Band gap: theory against experiment

### SrCdGeS4 (Ama2)
| source | value | notes |
|---|---|---|
| G0W0@r2SCAN | 3.94 eV | calculated |
| HSE | 3.35 eV | calculated |
| r2SCAN+rVV10 | 2.64 eV | calculated |
| r²SCAN | 2.72 eV | calculated |
| experiment | 2.6 eV | orthorhombic |

### Ca3SiO (Pnma)
| source | value | notes |
|---|---|---|
| HSEsol | 0.59 eV | calculated |
| GGA-PBE | 0.20 eV | calculated |
| PBE0 | 1.19 eV | calculated |
| HSE | 0.62 eV | calculated |
| LDA | 0.00 eV | calculated |
| GGA-PBEsol | 0.00 eV | calculated |
| GW (G0W0@r2SCAN) | 0.84 eV | calculated |
| r²SCAN | 0.33 eV | calculated |
| experiment | 0.87 eV | powder, diffuse reflectance |

### KSnAsS5 (Pbam)
| source | value | notes |
|---|---|---|
| r2SCAN+rVV10 | 2.04 eV | calculated |
| HSE | 2.61 eV | calculated |
| experiment | 2.11 eV | powder, diffuse reflectance |

### hexagonal close-packed Tc
| source | value | notes |
|---|---|---|
| r²SCAN | 0.00 eV | calculated |
| GGA-PBEsol | 0.00 eV | calculated |
| LAK | 0.00 eV | calculated |
| rev-vdW-DF2 | 0.00 eV | calculated |
| GGA-PBE | 0.00 eV | calculated |
| LDA | 0.00 eV | calculated |
| vdW-DF-C09 | 0.00 eV | calculated |
| WC | 0.00 eV | calculated |
| experiment | 0 eV | a metal, no gap |

### Yb2MgS4 (Fd-3m)
| source | value | notes |
|---|---|---|
| r2SCAN+rVV10 | 0.11 eV | calculated |
| HSE | 2.24 eV | calculated |
| r²SCAN | 0.11 eV | calculated |
| experiment | 2.5 eV | cubic |

### SrMnGe2O6 (C2/c)
| source | value | notes |
|---|---|---|
| HSE | 2.95 eV | calculated |
| r2SCAN+U | 1.97 eV | calculated |
| r2SCAN+U+rVV10 | 1.89 eV | calculated |
| experiment | 3.39 eV | powder, diffuse reflectance |

### orthorhombic LaTiO3
| source | value | notes |
|---|---|---|
| GGA-PBE | 0.00 eV | calculated |
| GGA-PBEsol | 0.00 eV | calculated |
| HSE | 1.72 eV | calculated |
| LDA | 0.00 eV | calculated |
| r²SCAN | 0.00 eV | calculated |
| WC | 0.00 eV | calculated |
| GW (G0W0@HSE06) | 2.10 eV | calculated |
| r2SCAN+rVV10 | 0.00 eV | calculated |
| experiment | 0.1 eV | 300 K, optical conductivity |
| experiment | 0.2 eV | orthorhombic perovskite, Pbnm |

### CrBe12 (I4/mmm)
| source | value | notes |
|---|---|---|
| GGA-PBE | 0.00 eV | calculated |
| r2SCAN+rVV10 | 0.00 eV | calculated |
| WC | 0.00 eV | calculated |
| r²SCAN | 0.00 eV | calculated |
| GGA-PBEsol | 0.00 eV | calculated |
| experiment | 0 eV | a metal, no gap |

### CeRh (Cmcm)
| source | value | notes |
|---|---|---|
| r²SCAN | 0.00 eV | calculated |
| GGA-PBE | 0.00 eV | calculated |
| experiment | 0 eV | a metal, no gap |

### ThOS (P4/nmm)
| source | value | notes |
|---|---|---|
| HSE | 2.02 eV | calculated |
| r2SCAN0, on the r2SCAN structure | 3.03 eV | calculated |
| PBE0 | 2.64 eV | calculated |
| LDA | 0.84 eV | calculated |
| G0W0@PBE, on the r2SCAN structure | 2.50 eV | calculated |
| GGA-PBEsol | 0.91 eV | calculated |
| BEEF-vdW | 1.32 eV | calculated |
| GGA-PBE | 1.13 eV | calculated |
| experiment | 2.22 eV | single crystal, single-crystal optical absorption |

### NpN (Fm-3m)
| source | value | notes |
|---|---|---|
| r²SCAN | 0.00 eV | calculated |
| OFR2 | 0.00 eV | calculated |
| r2SCAN+SOC | 0.00 eV | calculated |
| HSE | 0.00 eV | calculated |
| MS-PBEl | 0.00 eV | calculated |
| PBEsol+SOC | 0.00 eV | calculated |
| LDA | 0.00 eV | calculated |
| GGA-PBEsol | 0.00 eV | calculated |
| experiment | 0 eV | NaCl type, metallic, no gap |

### Cs2SnP2Se6 (P21/c)
| source | value | notes |
|---|---|---|
| PBE0 | 3.52 eV | calculated |
| LDA | 1.74 eV | calculated |
| GGA-PBE | 1.78 eV | calculated |
| HSE | 2.71 eV | calculated |
| PBE+D3 | 1.66 eV | calculated |
| vdW-DF-cx | 1.62 eV | calculated |
| r²SCAN | 2.26 eV | calculated |
| GGA-PBEsol | 1.69 eV | calculated |
| experiment | 2.06 eV | monoclinic |